trigonal Sc₂VTe₅ in P3̄m1 | r²SCAN+rVV10 | volume 28.4 Å³ per atom
SrAuSb in I41md | r²SCAN+rVV10 | volume 28.3 Å³ per atom [measured: SrAuSb (P63/mmc): volume 27.40 Å³/atom (diffraction)]
NbMn6AlC2 in Fm-3m | DFT-r2SCAN | volume 12.4 Å³ per atom
rhombohedral SrHf₂CoP₄ in R3m | DFT-r2SCAN | volume 19.2 Å³ per atom
triclinic CuTiO₂(TeO₃) in P1̄ | r²SCAN+rVV10 | volume 13.0 Å³ per atom
triclinic Sn₂Nb₂O₅ in P1̄ | r²SCAN+rVV10 | volume 16.9 Å³ per atom
monoclinic AlMoO₄F in C2/c | DFT-HSE06 | volume 13.9 Å³ per atom
tetragonal LaNiMn₂N₃ in I4/mmm | DFT-r2SCAN | volume 12.3 Å³ per atom
orthorhombic CrGe₃ in Pmma | DFT-r2SCAN | volume 20.0 Å³ per atom
triclinic Sr₃BiO₅ in P1 | DFT-r2SCAN | volume 18.0 Å³ per atom
hexagonal ZrTiGe₂N₅ in P6̄m2 | DFT-r2SCAN | volume 11.9 Å³ per atom
orthorhombic CuSnP in Pnma | r²SCAN+rVV10 | volume 19.6 Å³ per atom
Mg3MnRu3Sb3O20 in Cmm2 | DFT-r2SCAN | volume 10.7 Å³ per atom
trigonal MnFe₂NiGe₂ in P3̄m1 | DFT-r2SCAN | volume 12.2 Å³ per atom
orthorhombic MgMoSb₂ in Pmma | r²SCAN+rVV10 | volume 23.3 Å³ per atom
tetragonal TbFe₂Ge₂ in I4/mmm | DFT-r2SCAN | volume 16.7 Å³ per atom
orthorhombic Au₄Bi₂S in Cmcm | r²SCAN+rVV10 | volume 22.2 Å³ per atom
trigonal Cu₁₅Fe₃Sc₁₆AlTiO₃₈N in P3 | r²SCAN+U | volume 12.3 Å³ per atom
rhombohedral SrZr(BO₃)₂ in R3̄c | DFT-r2SCAN | volume 12.3 Å³ per atom
half-Heusler FeNiSb | DFT-r2SCAN | volume 16.5 Å³ per atom
monoclinic TiMoSi₂ in Cm, no spin | DFT-r2SCAN | volume 14.4 Å³ per atom
MgZnSb2 in P4/nmm | r²SCAN+rVV10 | volume 32.2 Å³ per atom
monoclinic Zn₂SnO₃(CO₃) in C2/m | r²SCAN+rVV10 | volume 11.1 Å³ per atom
orthorhombic InSbSe₃ in Fdd2 | r²SCAN+rVV10 | volume 28.0 Å³ per atom